SevenNet-l3i5 (machine-learned potential) predicts that Mg2Sc2O5 (space group P63/mmc) has a lowest optical phonon at the zone centre (negative if imaginary) of 52.11 cm⁻¹.
SevenNet-l3i5 (machine-learned potential) gives Br$_{6}$CsKU (space group F-43m, #216) (+1.5% biaxial strain in the (111) plane, other dimensions held) an energy relative to the unstrained cell of 1.165 meV/atom and a mean in-plane stress, positive in tension of 0.297 GPa.
HSE06+D3 predicts that C$_{14}$H$_{14}$Cl$_{2}$CdN$_{2}$O (space group P-1, #2) has a volume of 11.2 Å³ per atom. Experiment gives C14H14Cl2CdN2O (P-1) a volume of 11.64 Å³/atom (293 K, diffraction).
optPBE-vdW gives rhombohedral KNbO3 (space group R3m) (+2.25% shear strain between [11-20] and [1-100]) an energy relative to the unstrained cell of 1.435 meV/atom and a shear stress of 1.564 GPa.
r2SCAN meta-GGA gives CdMg$_{4}$S$_{2}$Se$_{3}$ (space group I-4m2, #119) a volume of 25.2 Å³ per atom.
HSE06@PBE gives KLaO$_{6}$Sn$_{2}$ (space group P4/mmm, #123) (+2.4% uniaxial strain along [100], other dimensions held) a calculated band gap of 2.86 eV.
PET-MAD-S 1.6 (machine-learned potential) predicts that AsBaO$_{6}$V (space group P312, #149) has a shear modulus (Hill average) of 43.39 GPa, a Young's modulus (Hill average) of 115.0 GPa, an elastic constant C11 of 230.1 GPa, an elastic constant C12 of 113.3 GPa, an elastic constant C13 of 58.46 GPa and an elastic constant C33 of 129.2 GPa.
r2SCAN meta-GGA gives Cs$_{4}$KP$_{2}$Rb (space group P-62m, #189) an electron effective mass of 0.21 electron masses.
mBEEF predicts that AsAuSe (space group P2$_{1}$/m, #11) (at 4.5 GPa) (remark: doubtful) has a density of states within about 0.2 eV of the Fermi level of 0.351 states/eV per atom.
PET-OMat-S (machine-learned potential) gives Nb2RhCu3Al2 (space group P3m1) an elastic constant C44 of 63.49 GPa, a Poisson's ratio (Hill average) of 0.307, a longitudinal speed of sound in a polycrystal of 5.724 km/s, a transverse speed of sound in a polycrystal of 3.019 km/s and an elastic Debye temperature of 408.5 K.
r2SCAN meta-GGA predicts that AlNbW$_{6}$ (space group P4/mmm, #123) (+0.8% biaxial strain in the (001) plane) has a volume of 16.2 Å³ per atom.
rev-vdW-DF2 predicts that Br$_{2}$H$_{2}$OSZr$_{2}$ (space group Pm, #6) (+2.4% shear strain between [100] and [010]) has a median energy of the optical transitions of 5.376 eV, an energy relative to the unstrained cell of 2.094 meV/atom and a shear stress of 1.635 GPa.